DFT results

r2SCAN+D3(BJ) predicts that GaAl2B2P5 [R3m] has an atomic volume of 16.6 A^3/atom.

r2SCAN+D3(BJ)-ATM predicts that C8H5ClN4 [P-1] has an atomic volume of 11.2 A^3/atom. In experiments on it, the volume is 11.48 Å³/atom (187 K, diffraction).

MACE-MPA-0 (machine-learned potential) predicts that CuGaO2 [Pna21] has an atomic volume of 12.4 A^3/atom. As measured, CuGaO2 (Pna21) has a volume of 11.90 Å³/atom (293 K, diffraction).

HSE12s predicts that triclinic Cu₄W₃NbTi₄ [P1̄] has an atomic volume of 14.9 A^3/atom.

PET-OMAD-S (machine-learned potential) predicts that laitakarite (Bi₄Se₃) [R3̄m] has an atomic volume of 29.6 A^3/atom. In experiments on it, the volume is 30.08 Å³/atom (diffraction).

DFT-HSE06 predicts that Ag2AlGaS2Te2 [C2] has an atomic volume of 25.9 A^3/atom.

DFT-HSE06 gives scheelite ZrGeO₄ an atomic volume of 10.4 A^3/atom. In the lab, ZrGeO4 (I41/a) shows a volume of 10.41 Å³/atom (diffraction).

DFT-PBEsol predicts that MnNiAl2 [P4/mmm] has an atomic volume of 12.2 A^3/atom.

rev-vdW-DF2 gives rhombohedral Al₂CF₂ [R3̄m] an atomic volume of 10.7 A^3/atom.

DFT-r2SCAN gives orthorhombic Cu₂CdO₃ [Cmmm] an atomic volume of 11.6 A^3/atom.

DFT-HSE06 predicts that tetragonal Cr₂B (uniaxially strained by +1% along [001]) has an atomic volume of 9.1 A^3/atom. Experiment gives unstrained Cr2B (I4/mcm) a volume of 9.67 Å³/atom (diffraction).

r2SCAN+SOC predicts that tetragonal Ga₃Hg₄MgCa₂ [P4̄m2] has an atomic volume of 22.6 A^3/atom.

DFT-PBEsol predicts that tetragonal Pb₂CaS₃ [I4/mmm] has an atomic volume of 24.7 A^3/atom.

DFT-r2SCAN gives tetragonal La₂Mg₂Sb₂O [I4/mmm] an atomic volume of 23.5 A^3/atom.

DFT-r2SCAN predicts that ZnGa2S2TeSe [P1] (+1.6% uniaxial strain along [001]) has an atomic volume of 24.4 A^3/atom.

DFT-r2SCAN predicts that rhombohedral ordered In₀.₆₂₅Ga₀.₃₇₅P₀.₅As₀.₅ [R3m] has an atomic volume of 25.0 A^3/atom.

DFT-r2SCAN predicts that Ta2C [Pnma] has an atomic volume of 13.8 A^3/atom. Experiment gives Ta2C (P-3m1) a volume of 13.77 Å³/atom (293 K, diffraction).

r2SCAN+rVV10 predicts that tetragonal Pd₅ScAs [P4/mmm] has an atomic volume of 15.8 A^3/atom.

r2SCAN+rVV10 predicts that alpha-KrF₂ (at p = 2 GPa) has an atomic volume of 15.9 A^3/atom.

DFT-HSE06 gives NbCo4Ge3 [I4/mmm] (remark: doubtful: it relaxed to a cell whose proportions differ from the given one's by over 8%) an atomic volume of 12.8 A^3/atom.

rVV10 gives trigonal Pt₂TiS₂Se₄ [P3m1] (at p = 0.5 GPa) an atomic volume of 21.0 A^3/atom.

r2SCAN+rVV10 predicts that SrSi4O9 [C2] has an atomic volume of 10.9 A^3/atom.

SevenNet-l3i5 (machine-learned potential) predicts that tetragonal ordered SrZn₂Sn₀.₂₅Ge₀.₂₅Si₁.₅ [I4̄2m] (at p = 7.5 GPa) has an atomic volume of 18.3 A^3/atom.

r2SCAN+D3(BJ) predicts that orthorhombic C₁₃H₉NSe [P2₁2₁2₁] (at p = 1 GPa) has an atomic volume of 9.8 A^3/atom. In experiments on C13H9NSe (P212121) at ambient pressure, the volume is 10.91 Å³/atom (163 K, diffraction).

DFT-PBEsol predicts that trigonal WTiN₂ [P3m1] (uniaxially strained by +1.6% along [11̄00]) has an atomic volume of 11.8 A^3/atom.

DFT-PBEsol gives cubic CoPTe [P2₁3] an atomic volume of 16.0 A^3/atom.

PET-OMat-S (machine-learned potential) predicts that Ru2NiAl [Fm-3m] has an atomic volume of 13.0 A^3/atom.

MACE-MPA-0 (machine-learned potential) gives trigonal ordered Sn₂PbS₀.₅Te₂.₅ [P3m1] an atomic volume of 32.5 A^3/atom.

MACE-MPA-0 (machine-learned potential) gives Tl2MgCl2I2 [I4/mmm] (at 1.5 GPa) an atomic volume of 31.3 A^3/atom.

DFT-r2SCAN gives orthorhombic In₄AuLiSr₂ [Amm2] an atomic volume of 26.0 A^3/atom.

EAM (force field) predicts that tetragonal AuTa₂ [I4/mmm] (remark: doubtful: it relaxed to a cell whose proportions differ from the given one's by over 8%) has an atomic volume of 17.8 A^3/atom.

DFT-PBEsol gives tetragonal Zn₂GeTe₄ [I4̄2m] an atomic volume of 29.7 A^3/atom.